A freestanding sheet of Mo3SSe3Te2 (both in-plane lattice constants changed by +1%) was studied in DFT (LDA), where its theoretical band-gap energy equals 1.34 eV.
Within revTPSS, MoWC (No. 156) is found to have a theoretical band-gap energy of 0.00 eV.
TaNbO5 (I4mm) was studied in PW91, where its theoretical band-gap energy equals 1.19 eV.
CdSnO2 (P4mm) (on the lattice of ZnSnO2) was studied in PBE0@PBE, where its theoretical band-gap energy equals 1.70 eV.
Experimentally, unstrained GaSe (R3m) has a band gap of 2.0 eV. Within PBE0@PBE, gamma-gallium selenide (under biaxial strain of +2% in the (0001) plane, other dimensions fixed) (remark: doubtful: the step to a band edge, which was taken from another method's bands, may not hold here) is found to have a theoretical band-gap energy of 1.37 eV.
LaSbAs2I2 (Pmm2) (at 4 GPa) was studied in hybrid DFT (HSE06), where its theoretical band-gap energy equals 0.00 eV.
As measured, ZrO2 (P21/c) has a band gap of 5.3 eV. rutile-type zirconia was studied in PBEsol0, where its theoretical band-gap energy equals 5.96 eV.
In the lab, S (orthorhombic, Fddd) shows a band gap of 2.6 eV. Within DFT (PBE), sulfur (S) (No. 152) is found to have a theoretical band-gap energy of 2.56 eV.
lepidocrocite (HFeO2) (No. 63) (under 10 GPa) was studied in DFT (LDA) (remark: not the ground state), where its theoretical band-gap energy equals 0.00 eV.
A freestanding sheet of BiSbTe3 (both in-plane lattice constants changed by +0.75%) was studied in rSCAN, where its theoretical band-gap energy equals 0.99 eV.
CuAu-ordered GaAlN2 (P-4m2) was studied in DFT (LDA), where its theoretical band-gap energy equals 2.97 eV.
CrWSe4 (No. 187) (shear strain of +1.5% between the [1-100] and [0001] directions) was studied in DFT (PBE), where its theoretical band-gap energy equals 0.33 eV.